First-principles data

* zinc-blende AlP in F-43m, -1.5% uniaxial strain along [110]: DFT (LDA) volume per atom 19.8 A^3/atom
* TlNiO2 in P6_3/mmc: PBE+U length of lattice vector a 3.194 Å, lattice parameter c 25.31 Å
* NaNbO2 in P6_3/mmc: DFT-PBE B_0 148 GPa
* ZrNb2TiSi4 in Pmm2, at 10 gigapascals: DFT-PBEsol density of states within about 0.2 eV of the Fermi energy 0.527 states/eV per atom
* B2 NiAl, uniaxial strain ∥ [111]: +1%: DFT-PBEsol volume per atom 11.8 A^3/atom [measured: unstrained NiAl (Pm-3m): volume = 11.96 Å³/atom (diffraction)]
* ordered Sn0.25Ge1.75Pb in Cm: DFT-PBEsol theoretical density 6.863 g/cm^3, avg. NN distance r_NN 2.580 Å, length of lattice vector a 16.24 Å, length of lattice vector b 4.294 Å, lattice parameter c 10.49 Å, cell angle beta (conventional cell) 105.7 degrees
* PdCoNi in I4mm: DFT-PBEsol theoretical density 10.31 g/cm^3, avg. NN distance r_NN 2.440 Å, length of lattice vector a 2.959 Å, lattice parameter c 8.242 Å, avg. NN distance at the Pd site (14 neighbors) 2.690 Å
* InAlS3 in R32: DFT-PBEsol theoretical density 4.062 g/cm^3, avg. NN distance r_NN 2.447 Å, length of lattice vector a 6.317 Å, lattice parameter c 16.89 Å, average distance from the S site to the atoms in its nearest-neighbour shell 2.466 Å
* AlPS4 in P-42c: HSE06@PBE calculated electronic band gap 3.50 eV
* PdCuIn4 in I422: PET-OMat-S (machine-learned potential) (remark: without LO-TO splitting) ω_max(Γ) 177 cm-1
* Al2CoNi in P4/mmm: DFT (LDA) net magnetization 0.00 Bohr magnetons per atom
* AuSbSSe in Amm2, at 1 gigapascals: DFT-PBE density of states within about 0.2 eV of the Fermi energy 0.234 states/eV per atom, ⟨v_F⟩ 8.328 10⁵ m/s
* NiSi2 in Fm-3m, +2% uniaxial strain along [111], other dimensions held: DFT-PBEsol density of states within about 0.2 eV of the Fermi energy 0.304 states/eV per atom, ⟨v_F⟩ 6.564 10⁵ m/s, strain energy 4.143 meV per atom, uniaxial stress (+ tensile, − compressive) 5.119 GPa
* kesterite Cu2ZnSnS4, uniaxial strain ∥ [001]: -2%: PET-OMat-S (machine-learned potential) strain energy 1.132 meV per atom, uniaxial stress (+ tensile, − compressive) -0.875 GPa
* Ti3W2Al11 in P4mm, uniaxial strain ∥ [110]: -2.4%: DFT-PBE density of states within about 0.4 eV of the Fermi energy 0.384 states/eV per atom
* Ta4Nb3C7 in R-3m: PET-OMat-S (machine-learned potential) (remark: without LO-TO splitting) ω_max(Γ) 644 cm-1
* TiHfSe2Te2 in Pm: PBE+D3(BJ) theoretical density 7.160 g/cm^3, avg. NN distance r_NN 2.648 Å, length of lattice vector a 6.297 Å, length of lattice vector b 3.678 Å, lattice parameter c 6.404 Å, cell angle beta (conventional cell) 90.21 degrees
* W2Ta3 in Fmmm, uniaxial strain ∥ [100]: -1%: EAM (force field) volume per atom 17.0 A^3/atom
* monoclinic Cu2GeS3: DFT-PBE volume per atom 19.3 A^3/atom
* rock-salt AgCl in Fm-3m, -1.5% biaxial strain in the (110) plane: GFN1-xTB (tight binding) strain energy 1.513 meV per atom, average in-plane normal stress (+ tensile, − compressive) -0.759 GPa
* WSSe, 2D sheet: WC (remark: doubtful) E_vac − E_CBM 4.01 eV
* SrMn2Sb2 in P-3m1: DFT-PBEsol (remark: not the ground state) theoretical density 5.961 g/cm^3, avg. NN distance r_NN 2.729 Å, lattice parameter c 7.902 Å, avg. NN distance at the Sb site (4 neighbors) 2.619 Å [measured: a = 4.58, c = 7.73 Å (single crystal, 120 K, single-crystal XRD)]
* HfTi5O6 in P-6: DFT-PBEsol ΔE_f -2.74 eV per atom
* ordered Ge0.5Sn0.5O2 in Cmmm: GW (G0W0 from PBE) calculated minimum direct band gap 2.640 eV
* SiGe in C2/c, at 0.5 GPa: DFT-PBE volume per atom 22.0 A^3/atom
* HfSi in Pnma, constrained to the TiSi lattice: DFT-PBEsol density of states within about 0.4 eV of the Fermi energy 0.226 states/eV per atom
* TeSe in P4/mmm, uniaxial strain ∥ [110]: -0.75%: PET-OMAD-S (machine-learned potential) frequency of the lowest Γ-point optical mode (negative values denote imaginary frequencies) 94.41 cm-1
* TiNbSi2 in Cmmm, -1.2% biaxial strain in the (001) plane: DFT-PBEsol density of states within about 0.2 eV of the Fermi energy 0.541 states/eV per atom, strain energy 2.884 meV per atom, average in-plane normal stress (+ tensile, − compressive) -2.264 GPa
* B2AlAsSb2 in P3m1: DFT-r2SCAN frequency of the lowest Γ-point optical mode (negative values denote imaginary frequencies) 74.22 cm-1
* ordered Sn0.125Si0.375Ge0.5 in I-42m: DFT-PBEsol (remark: without LO-TO splitting) ω_max(Γ) 401 cm-1
* SrCrOF4 in Fdd2: PBE+U volume per atom 13.8 A^3/atom
* Mg4PI5 in P-62m: optB88-vdW volume per atom 35.7 A^3/atom